| formula | symmetry | case | functional | remark | result | experiment |
|---|---|---|---|---|---|---|
| InGaAl2P4 | P1 | - | GGA-PBEsol | - | D$_{calc}$ 3.499 g/cc; nearest-neighbor distance averaged over all atoms 2.378 Å; lattice parameter along the a axis 7.547 Å; lattice constant b 7.548 Å; lattice constant c 7.852 Å | - |
| ScFeTa$_{2}$O$_{8}$ | Imm2 | - | GGA-PBE | - | D$_{calc}$ 6.915 g/cc; nearest-neighbor distance averaged over all atoms 1.991 Å; lattice parameter along the a axis 6.712 Å; lattice constant b 6.771 Å; lattice constant c 6.242 Å; average distance from the Fe site to its 6 nearest neighbors 2.061 Å | - |
| CsKH$_{6}$PbO$_{6}$ | R3 | - | r²SCAN | - | D$_{calc}$ 4.426 g/cc; nearest-neighbor distance averaged over all atoms 1.311 Å; lattice parameter along the a axis 6.971 Å; average distance from the Pb site to its 6 nearest neighbors 2.197 Å | - |
| CO$_{2}$ | P6$_{2}$22 | - | GGA-PBE | - | D$_{calc}$ 2.960 g/cc; nearest-neighbor distance averaged over all atoms 1.396 Å; lattice parameter along the a axis 4.286 Å; lattice constant c 4.655 Å; average distance from the C site to its 4 nearest neighbors 1.396 Å | CO2 (solid, Pa-3): density = 1.594 g/cm³ (173 K) |
| Ba$_{2}$ZrNbO$_{6}$ | P4/mmm | - | GGA-PBEsol | - | D$_{calc}$ 6.506 g/cc; nearest-neighbor distance averaged over all atoms 2.223 Å; lattice parameter along the a axis 4.134 Å; lattice constant c 8.286 Å; average distance from the Nb site to its 4 nearest neighbors 2.044 Å | - |
| Pt$_{3}$Au | Cmmm | - | GGA-PBEsol | - | D$_{calc}$ 21.02 g/cc; nearest-neighbor distance averaged over all atoms 2.789 Å; lattice parameter along the a axis 5.587 Å; lattice constant b 7.932 Å; lattice constant c 2.789 Å; average distance from the Au site to its 12 nearest neighbors 2.796 Å | - |
| T2-phase NaNbO$_{3}$ | - | - | r²SCAN | - | D$_{calc}$ 4.588 g/cc; nearest-neighbor distance averaged over all atoms 2.083 Å; lattice parameter along the a axis 5.474 Å; lattice constant c 3.959 Å; shortest interatomic distance involving Nb 1.979 Å | a = 5.564, c = 3.943 Å (phase II, tetragonal, 873 K); NaNbO3 (orthorhombic, Pbcm): density = 4.55 g/cm³ |
| ordered In$_{0.75}$Al$_{0.25}$P | I$\bar{4}$3m | - | GGA-PBEsol | - | D$_{calc}$ 5.357 g/cc; nearest-neighbor distance averaged over all atoms 2.537 Å; lattice parameter along the a axis 6.746 Å; average distance from the P site to its 2 nearest neighbors 2.587 Å | - |
| CaYNH$_{2}$ | P$\bar{6}$m2 | - | PBE+D3(BJ) | - | D$_{calc}$ 2.303 g/cc; nearest-neighbor distance averaged over all atoms 2.254 Å; lattice parameter along the a axis 3.698 Å; lattice constant c 8.829 Å; average distance from the Y site to its 3 nearest neighbors 2.135 Å | - |
| YAlGa6N8 | C2/m | - | r²SCAN | - | D$_{calc}$ 6.694 g/cc; nearest-neighbor distance averaged over all atoms 2.041 Å; lattice parameter along the a axis 9.444 Å; lattice constant b 4.444 Å; lattice constant c 8.560 Å; β angle of the conventional unit cell 116.8 degrees | - |
| ordered Hg$_{0.5}$Cd$_{0.5}$Se | P3m1 | - | GGA-PBEsol | - | D$_{calc}$ 6.858 g/cc; nearest-neighbor distance averaged over all atoms 2.642 Å; lattice parameter along the a axis 4.322 Å; lattice constant c 7.049 Å; average distance from the Hg site to its 4 nearest neighbors 2.653 Å | - |
| ordered Cd$_{0.5}$Mg$_{0.5}$S | R3m | - | GGA-PBE | - | D$_{calc}$ 3.399 g/cc; nearest-neighbor distance averaged over all atoms 2.490 Å; lattice parameter along the a axis 4.112 Å; lattice constant c 20.10 Å; average distance from the Mg site to its 4 nearest neighbors 2.481 Å | - |
| PdNi | Pm$\bar{3}$m | - | GGA-PBEsol | - | D$_{calc}$ 10.82 g/cc; nearest-neighbor distance averaged over all atoms 2.544 Å; lattice parameter along the a axis 2.938 Å; shortest interatomic distance involving Pd 2.544 Å | - |
| Mg$_{2}$CdWTe$_{6}$ | Pmmn | - | GGA-PBEsol | - | D$_{calc}$ 5.843 g/cc; nearest-neighbor distance averaged over all atoms 2.760 Å; lattice parameter along the a axis 8.724 Å; lattice constant b 8.912 Å; lattice constant c 8.118 Å; shortest interatomic distance involving W 2.625 Å | - |
| AuF | Fm$\bar{3}$m | - | GGA-PBEsol | - | D$_{calc}$ 11.99 g/cc; nearest-neighbor distance averaged over all atoms 2.464 Å; lattice parameter along the a axis 4.927 Å; average distance from the Au site to its 6 nearest neighbors 2.464 Å | - |
| RhCoAl2 | C2/m | - | GGA-PBEsol | not the ground state | D$_{calc}$ 6.948 g/cc; nearest-neighbor distance averaged over all atoms 2.493 Å; lattice parameter along the a axis 7.984 Å; lattice constant b 2.791 Å; lattice constant c 4.738 Å; β angle of the conventional unit cell 102.3 degrees | - |
| Cu$_{2}$O | Pn$\bar{3}$m | uniaxial strain ∥ [001]: -0.75% | GGA-PBE | - | D$_{calc}$ 5.892 g/cc; nearest-neighbor distance averaged over all atoms 1.871 Å; minimum distance from O to its nearest neighbors 1.871 Å; longest O bond length in the first coordination shell 1.871 Å; average transverse strain 0.348 % | unstrained Cu2O (cubic, Pn-3m): density = 6 g/cm³ |
| SnO2 | P3221 | - | r²SCAN | - | D$_{calc}$ 4.987 g/cc; nearest-neighbor distance averaged over all atoms 1.946 Å; lattice parameter along the a axis 5.275 Å; lattice constant c 6.247 Å; shortest interatomic distance involving Sn 1.946 Å | SnO2 (cassiterite, P42/mnm): density = 6.99 g/cm³ (gem-quality mineral) |
| Cd4SSeTe2 | P2/m | - | GGA-PBE | - | D$_{calc}$ 6.668 g/cc; nearest-neighbor distance averaged over all atoms 2.886 Å; lattice parameter along the a axis 7.162 Å; lattice constant b 4.124 Å; lattice constant c 7.279 Å; β angle of the conventional unit cell 109.1 degrees | - |
| MgS | P6$_{3}$mc | - | GGA-PBE | - | D$_{calc}$ 2.024 g/cc; nearest-neighbor distance averaged over all atoms 2.466 Å; lattice parameter along the a axis 4.034 Å; lattice constant c 26.24 Å; average distance from the Mg site to its 4 nearest neighbors 2.467 Å | MgS (Fm-3m): density = 2.68 g/cm³ (pycnometry) |
| Nb | Im-3m | - | GGA-PBEsol | - | D$_{calc}$ 8.821 g/cc; nearest-neighbor distance averaged over all atoms 2.832 Å; lattice parameter along the a axis 3.270 Å; average distance from the Nb site to its 8 nearest neighbors 2.832 Å | density = 8.57 g/cm³ (cubic, 298 K), a = 3.3 Å (body-centred cubic, 300 K, X-ray diffraction) |
| Na$_{2}$SnMoO$_{6}$ | R$\bar{3}$ | - | GGA-PBEsol | - | D$_{calc}$ 5.056 g/cc; nearest-neighbor distance averaged over all atoms 2.012 Å; lattice parameter along the a axis 5.481 Å; lattice constant c 13.51 Å; average distance from the Mo site to its 6 nearest neighbors 1.909 Å | - |
| SrPbZrTiO$_{6}$ | P4mm | - | GGA-PBEsol | - | D$_{calc}$ 6.675 g/cc; nearest-neighbor distance averaged over all atoms 2.082 Å; lattice parameter along the a axis 3.988 Å; lattice constant c 8.290 Å; average distance from the Sr site to its 12 nearest neighbors 2.808 Å | - |
| AlN | - | - | GGA-PBEsol | - | D$_{calc}$ 3.256 g/cc; nearest-neighbor distance averaged over all atoms 1.891 Å; lattice parameter along the a axis 3.113 Å; lattice constant c 4.982 Å; average distance from the Al site to its 4 nearest neighbors 1.894 Å | density = 3.255 g/cm³ (ceramic, 98-99.8% purity), a = 3.111, c = 4.979 Å (wurtzite) |